Simulation summary

r²SCAN+D4 run on SbI₂ [P4/nbm] finished: atomic volume = 41 Å³ per atom
r2SCAN run on LiBi [P6̄m2] finished: atomic volume = 24 Å³ per atom
r2SCAN run on CeOsPN [P4/nmm] finished: atomic volume = 16 Å³ per atom
r²SCAN+U run on MnF₃ [C2/c] finished: atomic volume = 13 Å³ per atom; vs experiment: volume = 12.55 Å³/atom (diffraction)
r2SCAN run on CsKCO₃ [P6₃/mmc] finished: atomic volume = 18 Å³ per atom
r²SCAN+U run on NiCo₂TeO₆ [R3̄] finished: atomic volume = 11 Å³ per atom
r²SCAN+rVV10 run on PbClF [P31m] finished: atomic volume = 20 Å³ per atom; vs experiment: PbClF (P4/nmm): volume = 20.40 Å³/atom (diffraction)
r2SCAN run on wurtzite AlP [P63mc] finished: atomic volume = 21 Å³ per atom
r2SCAN run on BaNb₃O₇ [I4̄m2] finished: atomic volume = 13 Å³ per atom
r²SCAN+rVV10 run on NaCa₂ScO₄ [Cmmm] finished: atomic volume = 13 Å³ per atom
r2SCAN run on TaRh₂Ir [P4/mmm] finished: atomic volume = 15 Å³ per atom
r2SCAN run on Nd₂PbC [P6₃/mmc] finished: atomic volume = 26 Å³ per atom
r²SCAN+rVV10 run on WSCl₄ [P1̄] finished: atomic volume = 26 Å³ per atom; vs experiment: volume = 26.27 Å³/atom (diffraction)
r2SCAN run on EuOs4Sb12 [Im-3] finished: atomic volume = 24 Å³ per atom
rev-vdW-DF2 run on AlPS₄ [I222] finished: atomic volume = 24 Å³ per atom; vs experiment: AlPS4 (P222): volume = 23.99 Å³/atom (diffraction)
r²SCAN+rVV10 run on CuBeF4 [Pnma] finished: atomic volume = 11 Å³ per atom
r2SCAN run on LiP₃S₂ [P2₁/m] finished: atomic volume = 21 Å³ per atom
HSE06 run on LuMg2SbO6 [R3] finished: atomic volume = 11 Å³ per atom
PBEsol run on Rb₄Sr₂Sb₂O [I4/mmm] finished: atomic volume = 32 Å³ per atom
r2SCAN run on CsNi2S2 [I4/mmm] finished: atomic volume = 21 Å³ per atom
r2SCAN run on Ti₂H₃ [Pn3̄m], nonmagnetic calculation finished: atomic volume = 8 Å³ per atom
r2SCAN run on RuRhAs₂ [Pmn2₁] finished: atomic volume = 15 Å³ per atom
r²SCAN+rVV10 run on vacancy-ordered double perovskite Cs₂ZrI₆ finished: atomic volume = 43 Å³ per atom
PBE run on LaIr2Ga2 [I4/mmm] finished: atomic volume = 19 Å³ per atom
r2SCAN run on TlBa₂NbO₆ [I4/m] finished: atomic volume = 15 Å³ per atom
r2SCAN run on D023 ZrAl3 [I4/mmm] finished: atomic volume = 17 Å³ per atom; vs experiment: volume = 17.34 Å³/atom (diffraction)
LDA run on RbBiTi2O6 [Amm2] finished: atomic volume = 13 Å³ per atom
r²SCAN+rVV10 run on Mg₃SnBr₆Cl₂ [P3̄m1] finished: atomic volume = 27 Å³ per atom
r2SCAN run on HoAl3SiC4 [P3m1] finished: atomic volume = 12 Å³ per atom
r²SCAN+D3 run on SrCd₂Br₃Cl₃ [P31m] finished: atomic volume = 29 Å³ per atom
r2SCAN run on spinel CdAl₂O₄ [Fd3̄m] finished: atomic volume = 10 Å³ per atom
r2SCAN run on SrIn₃ [P6₃/mmc] finished: atomic volume = 29 Å³ per atom